Computed values

Calculations on tetragonal Cs3Au2Cl2Br3 in I4/mmm with DD-r²SCANH yield a calculated band-gap energy of 3.85 eV.
Calculations on trigonal SrGa2Ge2 in P-3m1 with LDA yield a ΔH_f of -0.37 eV per atom.
With r²SCAN, we obtain for monoclinic K3LuBr6 in C2/m (remark: without LO-TO splitting) an ω_max(Γ) of 170 cm⁻¹.
With SOGGA11, we obtain for VNi in P4/mmm an atomic volume of 12.7 Å³ per atom.
Calculations on monoclinic InAl4PAs4 in Cm with LDA (remark: doubtful: it includes the strain energy of another functional's geometry) yield a ΔH_f of -0.43 eV per atom.
With HSE06, we obtain for YMoN3 in Cmcm a calculated band-gap energy of 1.55 eV.
Calculations on tetragonal platinum(II) sulfide (PtS) in P4_2/m (-3% uniaxial strain along [110]) with PET-MAD-S 1.6 (machine-learned potential) (remark: without LO-TO splitting) yield an ω_max(Γ) of 440 cm⁻¹.
With vdW-DF-cx, we obtain for monoclinic tin sesquiselenide (Sn2Se3) in C2/m a density of states N(E) averaged over approximately E_F ± 0.4 eV of 0.432 states/eV per atom.
Calculations on In3Ga2As5 in R3m with PBEsol yield an atomic volume of 26.0 Å³ per atom.
With PBEsol, we obtain for monoclinic Zn2Sb2O7 in C2/m a static dielectric constant ε_0 of 12.1.
Calculations on monoclinic MgGe2HgTe4 in P2/m (on the lattice of MgSn2HgTe4) with r²SCAN yield a lowest ω_opt(Γ) (< 0 if imaginary) of -77.86 cm⁻¹.
Calculations on trigonal Hg4SnPb3S4 in P3m1 with PBEsol yield a lattice parameter a of 8.276 Å, a cell length c of 5.284 Å, a mass per unit volume of 8.852 g cm⁻³ and a mean NN distance of 2.779 Å.
Calculations on CoAgTe4 in P2/m with PBEsol yield a lowest ω_opt(Γ) (< 0 if imaginary) of 63.15 cm⁻¹.
With PBEsol, we obtain for trigonal Cd2Zn4SeTe5 in P3m1 an atomic volume of 28.9 Å³ per atom.
Calculations on Au5Cu3 in P4/mmm with HSE06 (remark: doubtful: it includes the strain energy of another functional's geometry) yield a ΔH_f of -0.07 eV per atom.
Calculations on Pt3Al in Fm-3m (on the lattice of Cu3Al) with optPBE-vdW yield a density of states N(E) averaged over approximately E_F ± 0.2 eV of 0.487 states/eV per atom and an average band velocity magnitude at E_F of 4.666 10⁵ m/s.
Calculations on rhombohedral SnGe5C2 in R3m (+1.5% biaxial strain in the (0001) plane, other dimensions held) with PBEsol yield a density of states N(E) averaged over approximately E_F ± 0.2 eV of 0.102 states/eV per atom, a strain energy of 4.602 meV atom⁻¹ and a direction-averaged in-plane stress σ_ip (positive for tension) of 2.535 GPa.
Calculations on rhombohedral Al3B2P3As2 in R3m (+0.75% biaxial strain in the (0001) plane) with r²SCAN yield an atomic volume of 18.0 Å³ per atom.
Calculations on trigonal PbAg2S2 in P-3m1 with LDA yield a bulk modulus B_0 of 79 GPa.
Calculations on magnesium titanate perovskite in Pnma with rigid-ion Morse (force field) yield an atomic volume of 10.1 Å³ per atom. In experiments on MgTiO3 (R-3), the volume is 10.26 Å³/atom (diffraction).
With r²SCAN, we obtain for tetragonal Al4CN2O in I-42m (at 12 GPa) a volume change of -5.532 %.
With LDA, we obtain for Ti2GaAl in Fm-3m (on the lattice of Sc2GaAl) a magnetic moment per atom of 0.00 μ_B/atom.
With DD-RSH-CAM, we obtain for orthorhombic ScIn2AlN4 in Cmmm (-3% uniaxial strain along [001]) a calculated min. direct gap of 2.378 eV.
With optB88-vdW, we obtain for tetragonal HfZrIr2As2 in P-4m2 a highest Gamma-point phonon wavenumber of the calculated cell of 236.3 cm⁻¹.
Calculations on orthorhombic silicon disulfide (SiS2) in Pna2_1 with r²SCAN yield an atomic volume of 22.2 Å³ per atom. In experiments on SiS2 (I-42d), the volume is 21.34 Å³/atom (diffraction).
Calculations on rhombohedral SrCaO2 in R-3m (-1.5% biaxial strain in the (11-20) plane) with PBEsol (remark: without LO-TO splitting) yield an ω_max(Γ) of 457 cm⁻¹.
With vdW-DF-cx, we obtain for tetragonal KCdI2Br in P4/mmm a ΔH_f of -1.21 eV per atom.
Calculations on orthorhombic Ni2AuSn in Cmcm with PBEsol yield a density of states N(E) averaged over approximately E_F ± 0.2 eV of 0.549 states/eV per atom, a polycrystalline shear modulus in the Voigt-Reuss-Hill approximation of 36.04 GPa, a modulus of elasticity (Hill average) of 101.0 GPa, a Voigt-Reuss-Hill Poisson ratio ν_VRH of 0.402, a longitudinal acoustic velocity (polycrystalline average) of 4.167 km/s and a transverse sound velocity v_t of the polycrystalline aggregate of 1.690 km/s.
With HSE06, we obtain for cubic LiHfPtGa in F-43m a bulk modulus B_0 of 150 GPa.
Calculations on cubic HfAuSn in F-43m with HSE06 yield a calculated band-gap energy of 0.00 eV.
With HSE06, we obtain for Ti2Fe3P2 in R3m a ΔH_f of -0.36 eV per atom.
With MACE-MPA-0+D3(BJ) (machine-learned potential), we obtain for rhombohedral BaSrSe2O6 in R-3 a bulk modulus B_0 of 50 GPa.